Calculations on CoBe16Sn7Ge8As32 (P-4, no. 81) with DFT (r2SCAN) yield a largest atomic moment of 1.68 μB, a magnetisation of 0.00 T, a size of the spin polarisation at Fermi level of 0.00 % and a lead of parallel spins over the best other order of -12 meV per magnetic atom.
Calculations on Ca2MnTaO6 (P2_1/m, no. 11) with hybrid DFT (HSE06) yield a largest atomic moment of 3.35 μB, a magnetisation of 0.00 T and a lead of parallel spins over the best other order of -3 meV per magnetic atom.
With DFT (r2SCAN), we obtain for Li8NbO6 (P-1) a largest atomic moment of 0.45 μB, a magnetisation of 0.00 T and a lead of parallel spins over the best other order of -4 meV per magnetic atom.
With r2SCAN+rVV10, we obtain for Bi24OsAs7S48 (P1, no. 1) a largest atomic moment of 0.81 μB and a magnetisation of 0.02 T.
With DFT (r2SCAN), we obtain for EuMg2As2 (P-3m1, no. 164) (remark: the magnetic order is undecided) a largest atomic moment of 6.86 μB, a magnetisation of 0.67 T, a size of the spin polarisation at Fermi level of 100 % and a lead of parallel spins over the best other order of 0.0 meV per magnetic atom.
Calculations on Ni2Pt3 (I4/mmm, no. 139) with DFT (r2SCAN) yield a largest atomic moment of 1.02 μB, a magnetisation of 0.51 T, a size of the spin polarisation at Fermi level of 59 % and a lead of parallel spins over the best other order of 13 meV per magnetic atom.
With hybrid DFT (HSE06), we obtain for PbLa7Y24O48 (R-3) (remark: the magnetic order is undecided) a largest atomic moment of 0.18 μB and a magnetisation of 0.01 T.
With r2SCAN+rVV10, we obtain for Pb15TaTe24 (P1, no. 1) (remark: the magnetic order is undecided) a largest atomic moment of 0.50 μB, a magnetisation of 0.01 T and a lead of parallel spins over the best other order of 0.0 meV per magnetic atom.
With DFT (r2SCAN), we obtain for Mg3PdAl4(HPO4)4(PO4)4·8H2O (P1, no. 1) (remark: the magnetic order is undecided) a largest atomic moment of 1.40 μB, a magnetisation of 0.03 T and a lead of parallel spins over the best other order of 0.0 meV per magnetic atom.
With r2SCAN+U, we obtain for Bi7Cu16VO32 (C2) (remark: the magnetic order is undecided) a largest atomic moment of 1.03 μB, a magnetisation of 0.11 T, a size of the spin polarisation at Fermi level of 95 % and a lead of parallel spins over the best other order of -3 meV per magnetic atom.
With DFT (r2SCAN), we obtain for Sc2TaCo5B2 (P4/mbm, no. 127) (remark: the magnetic order is undecided) a largest atomic moment of 0.87 μB, a magnetisation of 0.11 T, a size of the spin polarisation at Fermi level of 39 % and a lead of parallel spins over the best other order of -1 meV per magnetic atom.
Calculations on Ta3MoS8 (Cm, no. 8) with r2SCAN+rVV10 yield a largest atomic moment of 0.32 μB, a magnetisation of 0.00 T, a size of the spin polarisation at Fermi level of 0.00 % and a lead of parallel spins over the best other order of -33 meV per magnetic atom.
With r2SCAN+U, we obtain for Ni8Co3Sn(PO4)8 (P1, no. 1) (remark: the magnetic order is undecided) a largest atomic moment of 2.63 μB, a magnetisation of 0.10 T and a lead of parallel spins over the best other order of -4 meV per magnetic atom.
With DFT (r2SCAN), we obtain for lacunar spinel GaNb4Se8 (remark: the magnetic order is undecided) a largest atomic moment of 0.13 μB, a magnetisation of 0.03 T, a size of the spin polarisation at Fermi level of 52 % and a lead of parallel spins over the best other order of 2 meV per magnetic atom.
With DFT (r2SCAN), we obtain for MgNbPt2 (I4/mmm, no. 139) a largest atomic moment of 0.55 μB, a magnetisation of 0.18 T, a size of the spin polarisation at Fermi level of 62 % and a lead of parallel spins over the best other order of 25 meV per magnetic atom.
Experiment gives Gd2O2S (P-3m1) an ordered moment of 6.78 μB (powder, for Gd, 1.8 K, magnetisation plateau above 12 T). With r2SCAN+rVV10, we obtain for hexagonal gadolinium oxysulphide (P-3m1, no. 164) a largest atomic moment of 6.86 μB, a magnetisation of 0.00 T and a lead of parallel spins over the best other order of -6 meV per magnetic atom.
With r2SCAN+U, we obtain for Li4Ni3Ti3Sb2O16 (Cm, no. 8) a largest atomic moment of 1.67 μB, a magnetisation of 0.00 T and a lead of parallel spins over the best other order of -4 meV per magnetic atom.
Calculations on Sr7CrSn8F48 (I4/mmm, no. 139) with r2SCAN0 (remark: the magnetic order is undecided) yield a largest atomic moment of 3.27 μB and a magnetisation of 0.04 T.
Calculations on Fe3Co4Si (P4/mmm, no. 123) with DFT (r2SCAN) yield a largest atomic moment of 3.15 μB, a magnetisation of 2.03 T, a size of the spin polarisation at Fermi level of 13 % and a lead of parallel spins over the best other order of 193 meV per magnetic atom.
Calculations on Na5Mn2(CO3)2(PO4)2 (P-1, no. 2) with r2SCAN+U (remark: the magnetic order is undecided) yield a largest atomic moment of 4.20 μB, a magnetisation of 0.35 T and a lead of parallel spins over the best other order of -1 meV per magnetic atom.
Calculations on TlCa8Cr7F40 (P-1, no. 2) with r2SCAN+U (remark: the magnetic order is undecided) yield a largest atomic moment of 2.38 μB, a magnetisation of 0.04 T and a lead of parallel spins over the best other order of -1 meV per magnetic atom.
With DFT (r2SCAN), we obtain for Cs8Cd7In8WF48 (Cm, no. 8) (remark: the magnetic order is undecided) a largest atomic moment of 1.42 μB, a magnetisation of 0.03 T, a size of the spin polarisation at Fermi level of 2 % and a lead of parallel spins over the best other order of 0.0 meV per magnetic atom.
In experiments on NiFe2O4 (Fd-3m), the ordered moment is 4.73 μB (for Fe, octahedral site, neutron diffraction) and the saturation magnetisation is 0.335 T. Calculations on diiron nickel tetraoxide (P4_122, no. 91) with r2SCAN+U yield a largest atomic moment of 3.94 μB, a magnetisation of 0.32 T and a lead of parallel spins over the best other order of -208 meV per magnetic atom.
With DFT (r2SCAN), we obtain for FeCo4Ga (P3m1, no. 156) a largest atomic moment of 3.01 μB, a magnetisation of 1.67 T, a size of the spin polarisation at Fermi level of 58 % and a lead of parallel spins over the best other order of 82 meV per magnetic atom.
With DFT (r2SCAN), we obtain for Ni4Pd (Immm, no. 71) a largest atomic moment of 0.87 μB, a magnetisation of 0.69 T, a size of the spin polarisation at Fermi level of 77 % and a lead of parallel spins over the best other order of 26 meV per magnetic atom.
With hybrid DFT (HSE06), we obtain for Zn4Cr3Sb(P2O7)4 (P1, no. 1) (remark: the magnetic order is undecided) a largest atomic moment of 3.08 μB, a magnetisation of 0.11 T and a lead of parallel spins over the best other order of -1 meV per magnetic atom.
With DFT (r2SCAN), we obtain for Ca7Sn16TcO32 (Cm, no. 8) (remark: the magnetic order is undecided) a largest atomic moment of 3.25 μB, a magnetisation of 0.07 T and a lead of parallel spins over the best other order of 0.0 meV per magnetic atom.
Calculations on UZrC2 (R-3m, no. 166) with r2SCAN+rVV10 yield a largest atomic moment of 0.74 μB, a magnetisation of 0.00 T, a size of the spin polarisation at Fermi level of 0.00 % and a lead of parallel spins over the best other order of -11 meV per magnetic atom.
Calculations on Ta2VO6 (P42/mnm) with r2SCAN+U yield a largest atomic moment of 2.15 μB, a magnetisation of 0.00 T and a lead of parallel spins over the best other order of -10 meV per magnetic atom.
Calculations on Mg7In8MoF40 (P-1) with r2SCAN0 (remark: the magnetic order is undecided) yield a largest atomic moment of 1.69 μB and a magnetisation of 0.05 T.
Calculations on NiCd (Fd-3m) with DFT (r2SCAN) yield a largest atomic moment of 0.64 μB, a magnetisation of 0.18 T, a size of the spin polarisation at Fermi level of 23 % and a lead of parallel spins over the best other order of 14 meV per magnetic atom.
Calculations on Zr(HF)(HNO3)15(XeF2)12(NO3)Xe3F7 (Cm, no. 8) with r2SCAN+D4 (remark: the magnetic order is undecided) yield a largest atomic moment of 0.36 μB and a magnetisation of 0.02 T.